Simulation summary

HSE06 predicts that TaRuP in F-43m (on the lattice of TaRuAs) has a theoretical lowest direct bandgap of 1.800 eV.
PBEsol gives AgCu2SbTe4 in I-42m (at 6 GPa) an electronic density of states near the Fermi level (within about 0.2 eV) of 0.193 states/eV per atom.
WC gives HfNb2TaC4 in P2/m an electronic density of states near the Fermi level (within about 0.2 eV) of 0.342 states/eV per atom.
Experimentally, MgLiVO4 (Cmcm) at ambient pressure has a band gap of 3.43 eV (powder, UV-Vis diffuse reflectance). LAK gives MgLiVO4 in Cmcm (at 5 GPa) a theoretical band gap E_g of 3.86 eV.
PBEsol gives SrMgCu2Si2 in P-3m1 an elastic constant C33 of 113.0 GPa, an elastic constant C44 of 43.00 GPa, a ħω_p (directional average) of 4.771 eV, a free-carrier plasma energy in the ab plane of 5.033 eV, a Drude plasma frequency for light polarized along c of 4.197 eV and a (ρλ)_avg over directions of 14.45 10⁻¹⁶ Ω m².
PBEsol gives CoPt2Pd in P-1 a unit-cell parameter a of 2.713 Å, a length of lattice vector b of 4.683 Å, a unit-cell parameter c of 4.675 Å, a crystallographic density D_x of 16.48 g/cc, an average nearest-neighbor distance of 2.700 Å and an average nearest-neighbor distance around Pd (CN = 12) of 2.705 Å.
r2SCAN+D3(BJ) gives Y2SeO5 in Aem2 (on the lattice of Bi2SeO5) (remark: without LO-TO splitting) a top zone-centre optical mode of 821 cm⁻¹.
r2SCAN+SOC gives Nb3CuAu2Zn6 in Cmmm a volume per atom of 15.2 Å3/atom.
r2SCAN gives MgHg6Se5Te2 in R3m (-2.4% biaxial strain in the (0001) plane, other dimensions held) an E_strain of 12.45 meV per atom and an average in-plane stress (tensile positive) of -2.829 GPa.
HSE06 gives Pt3Ni2In in P4/mmm (remark: doubtful: the result may have an error that comes from the set-up or the analysis) a lowest Γ-point phonon frequency excluding acoustic modes (imaginary reported as negative) of -135.7 cm⁻¹.
optB88-vdW predicts that CaWSe2O2 in I41 has an average electron effective mass of 0.88 mₑ.
r2SCAN predicts that hcp aluminium in P63/mmc (+2.4% shear strain between [1-100] and [0001]) has a lowest Γ-point phonon frequency excluding acoustic modes (imaginary reported as negative) of 161.2 cm⁻¹.